{"formula": "cubic VRuIrGa", "sg": "F-43m", "xc": "HSE06", "volume per atom [A^3/atom]": 13.5}
{"formula": "NaSbTe2", "sg": "R3m", "xc": "HSE06", "calculated minimum direct band gap [eV]": 1.458, "hole effective mass (harmonic mean over directions) [mₑ]": 0.491, "experiment": "NaSbTe2 (alloy, Fm-3m): band gap 0.47 eV"}
{"formula": "BaCa3S4", "sg": "Cmmm", "xc": "DSH", "calculated minimum direct band gap [eV]": 4.022}
{"formula": "AgCuAl2O4", "sg": "P-6m2", "xc": "r²SCAN", "remark": "doubtful", "hole effective mass (harmonic mean over directions) [mₑ]": 6.457}
{"formula": "orthorhombic Li3Nb2VCo3Al3", "sg": "Imm2", "xc": "r²SCAN", "volume per atom [A^3/atom]": 12.6}
{"formula": "rhombohedral GaS", "sg": "R-3m", "xc": "r2SCAN+D3(BJ)", "isotropic average of the lattice thermal conductivity tensor at 300 K [W/mK]": 23.06, "κ_lat ⊥ c at 300 K [W/mK]": 33.41, "mean phonon thermal conductivity κ_ph at 300 K, excluding phonon-isotope scattering [W/mK]": 24.32, "experiment": "GaS (P63/mmc): thermal conductivity 10 W/(m K) (single crystal, in the basal plane, 295 K, steady-state heat flow)"}
{"formula": "TaNbAsN", "sg": "Pc", "xc": "r²SCAN", "electronic DOS in a window of about ±0.2 eV centered on the Fermi energy [states/eV per atom]": 0.188}
{"formula": "orthorhombic LaPd4Au", "sg": "Cmmm", "xc": "PBEsol", "electronic DOS in a window of about ±0.2 eV centered on the Fermi energy [states/eV per atom]": 0.554, "Voigt–Reuss–Hill shear modulus [GPa]": 54.25, "modulus of elasticity (Hill average) [GPa]": 144.9, "Drude plasma energy ħω_p averaged over directions [eV]": 4.284, "direction-averaged ρλ [10⁻¹⁶ Ω m²]": 13.87, "ν_H": 0.336}
{"formula": "monoclinic NaNb3O8", "sg": "C2/c", "xc": "MACE-MPA-0 (machine-learned potential)", "incompressibility [GPa]": 90}
{"formula": "monoclinic GaTe", "sg": "C2/m", "xc": "HSEsol", "calculated minimum direct band gap [eV]": 1.570, "experiment": "band gap 1.8 eV (0 K)"}
{"formula": "tetragonal MnW5Si2", "sg": "P-4m2", "xc": "MACE-MPA-0 (machine-learned potential)", "Voigt–Reuss–Hill shear modulus [GPa]": 120.8, "modulus of elasticity (Hill average) [GPa]": 314.2, "highest Gamma-point phonon wavenumber of the calculated cell [cm^-1]": 340.5, "mixing energy relative to Mn3Si and W3Si in the Pm-3n structure [meV atom⁻¹]": 57.57, "ν_H": 0.300, "longitudinal wave speed c_L in a polycrystal [km s⁻¹]": 5.355}
{"formula": "trigonal CoPdAg2In", "sg": "P3m1", "xc": "HSE06", "heat of formation [eV atom⁻¹]": -0.10}
{"formula": "hexagonal Cu3Si", "sg": "P63/mmc", "xc": "PBEsol", "electronic DOS in a window of about ±0.2 eV centered on the Fermi energy [states/eV per atom]": 0.268}
{"formula": "orthorhombic Zr2TiAg3Zn3In3", "sg": "Cmm2", "xc": "MACE-MPA-0 (machine-learned potential)", "incompressibility [GPa]": 84}
{"formula": "monoclinic Be2Si2P3Sb", "sg": "C2", "xc": "LAK", "calculated electronic band gap [eV]": 1.31}
{"formula": "rock-salt CdS", "sg": "Fm-3m", "case": "+1.5% uniaxial strain along [001]", "xc": "HSE06", "density [g/cm3]": 5.879, "mean nearest-neighbour distance [Å]": 2.715, "minimum distance from S to its nearest neighbors [Å]": 2.715, "maximum distance from S to its first-shell neighbors [Å]": 2.768, "average Poisson strain [%]": -0.419, "experiment": "unstrained CdS (hexagonal, P63mc): density 4.82 g/cm³ (298 K)"}